Computed values

SevenNet-l3i5 (machine-learned potential) predicts that BaNiPdP₄ (I-4m2) (ε = -1.5% along [100], all other strain components zero) has an E_strained − E_unstrained of 2.020 meV/atom and a uniaxial stress σ (positive in tension) of -2.339 GPa.
Experiment gives unstrained KSrCO3F (P-6m2) a volume of 16.07 Å³/atom (293 K, diffraction). PET-OMAD-S (machine-learned potential) gives KSrCO3F (P-6m2) (-3% biaxial strain in the (0001) plane) a V/N of 15.1 Å³ per atom.
rVV10 gives SiH₂Br₂ (C2/c) (2 GPa) a theoretical band gap Eg of 4.22 eV.
AM05 predicts that Co₂Pt₇ (P-31m) has an E_form of -0.04 eV/atom.
HISS predicts that Ni3RhPt2 (P3m1) has a net spin moment of 0.99 μB per atom.
rev-vdW-DF2 predicts that Al₂TeS₄ (C2/m) (shear strain of +1.5% between the [010] and [100] directions) has a hole effective mass (harmonic mean over directions) of 0.836 m_0, an E_strained − E_unstrained of 0.130 meV/atom and a shear stress τ of 0.121 GPa.
N12 gives PtPd₂Cu₉ (P4/mmm) a near-Fermi-level density of states (DOS, window half-width ≈ 0.4 eV) of 0.329 states/eV per atom.
PBEsol+U gives InBiTa₂O₈ (I-4) an electron effective mass of 0.95 m_0.
As measured, unstrained La3NbO7 (Cmcm) has a volume of 15.01 Å³/atom (diffraction). r2SCAN gives La₃NbO₇ (Cmcm) (+0.8% [010] uniaxial strain) a V/N of 15.0 Å³ per atom.
HISS predicts that C14H18Ag2Cl4N2 (C2/m) has a theoretical band gap Eg of 1.72 eV.
PBEsol gives Y₆As₂SbBi₃ (C2/m) a V/N of 27.7 Å³ per atom.
BEEF-vdW gives HfTa₄MoSi₄ (P4/m) an E_form of -0.54 eV/atom.
PBEsol gives Pb₂HfNbO₆ (P4/mmm) a V/N of 13.5 Å³ per atom.
r2SCAN gives Zr₄ZnCdN (P-1) (lattice fixed to that of Zr₄ZnCdO) a near-Fermi-level density of states (DOS, window half-width ≈ 0.4 eV) of 0.701 states/eV per atom.
r2SCAN predicts that Hf₃Ru₂Ni (I4/mmm) (I4/mmm atomic arrangement with 67% mixed pairs) has a near-Fermi-level density of states (DOS, window half-width ≈ 0.4 eV) of 0.603 states/eV per atom and a total-energy difference E − E(ordered P4/mmm) of 15.40 meV/atom.
HSE06+D3 gives LaFCl₂ (R3m) (+1% [1-100] uniaxial strain) (remark: doubtful: two programs disagree under rev-vdW-DF2) a theoretical smallest direct gap of 6.190 eV.
EAM (force field) predicts that Co₄PdPt (Cm) has a lowest optical-branch frequency at the BZ center (negative for an imaginary mode) of 95.45 cm-1.
r2SCAN predicts that Mg₃SnSi₂O₈ (C2/m) has an electron effective mass of 2.15 m_0.
r2SCAN gives K₃NaNb₄O₁₂ (Im-3m) (remark: doubtful) an electron effective mass of 0.41 m_0.
r2SCAN predicts that HfNiGe₂ (Pmn2₁) ((100) in-plane biaxial strain of +3%) has a longest Ge bond length in the first coordination shell of 3.229 Å and a strain along the (100) plane normal of -1.984 %.
HSE06+D3(BJ) predicts that SnSi₃Sb₄S₄ (P1) (lattice fixed to that of SnSi₃As₄S₄) has a theoretical band gap Eg of 0.72 eV.
EAM (force field) predicts that Pt₂Pd₅ (C2/m) ((001) in-plane biaxial strain of -2%) has an E_strained − E_unstrained of 9.822 meV/atom and an average in-plane stress (tensile positive) of -5.399 GPa.
PET-OMAD-S (machine-learned potential) gives Cs2SrCdSb2 (P-4m2) a Hill shear modulus of 9.07 GPa, a polycrystalline Young's modulus (Hill) of 23.29 GPa, a C11 of 31.85 GPa, a C12 of 12.35 GPa, a C13 of 11.86 GPa and a C33 of 26.09 GPa.
r2SCAN gives NiAgPd₂In₂ (P3m1) a V/N of 16.2 Å³ per atom.